Computed values

Si2O3(OH)2 (C2) was studied in r2SCAN+rVV10, harmonic, where its lowest Γ-point optical phonon frequency (r2SCAN, negative if imaginary) equals 54 cm⁻¹, its r2SCAN wavenumber of the highest optical mode at Γ excluding the non-analytical term equals 3313 cm⁻¹, its lowest wavenumber of the cell-doubling phonons calculated with r2SCAN (negative if imaginary) equals 28 cm⁻¹, its r2SCAN most negative phonon frequency (0 if no imaginary modes) equals 0 cm⁻¹, its r²SCAN maximum phonon frequency ω$_{max}$ equals 3382 cm⁻¹ and its average phonon frequency (r2SCAN) equals 785 cm⁻¹.

Within PBE, perovskite calcium tantalum oxynitride is found to have a formation enthalpy of -2.34 eV atom⁻¹.

Within r2SCAN, zincblende manganese selenide (F$\bar{4}$3m, cubic) is found to have a formation enthalpy of -0.94 eV atom⁻¹. In experiments on MnSe (α, Fm-3m), the formation enthalpy is -174.2 kJ/mol (298.15 K, weighted average of high-temperature measurements, vapour pressure and emf).

Within the Hubbard-I limit (on PBEsol, with multiplets scaled to measurement), rhombohedral LiEuCl$_{3}$ (R3c, rhombohedral) is found to have a Hubbard-I f-ion valence of 2.

rhombohedral Li$_{2}$Ni$_{3}$CuGe$_{2}$ (R3m, rhombohedral) was studied in r2SCAN, where its shear modulus of elasticity equals 63 GPa and its Young's modulus equals 164 GPa.

Within r2SCAN, ZrRu2P2 (I4/mmm) is found to have a volume of 14.6 Å³/atom.

Within PBE, trigonal LaTiTaO$_{6}$ (P312, trigonal) is found to have a volume of 13.8 Å³/atom.

CsPr2Ag3Te5 (Cmcm) was studied in r2SCAN+rVV10, where its volume equals 32.2 Å³/atom. Experiment gives CsPr2Ag3Te5 (Cmcm) a volume of 32.10 Å³/atom (293 K, diffraction).

Within r2SCAN, tetragonal Ba$_{3}$U$_{4}$O$_{13}$ (I4/mmm, tetragonal) is found to have a magnetic moment of 0.00 μB per atom.

tetragonal TlAgI$_{2}$ (I4/mcm, tetragonal) was studied in r2SCAN, where its formation enthalpy equals -0.54 eV atom⁻¹.

Within PBE, DyMg8 (I4/mmm) is found to have a shear modulus of elasticity of 20 GPa and a Young's modulus of 51 GPa.

Within r2SCAN+rVV10, cubic Cs$_{2}$LiScBr$_{6}$ (Fm$\bar{3}$m, cubic) is found to have a formation enthalpy of -2.02 eV atom⁻¹.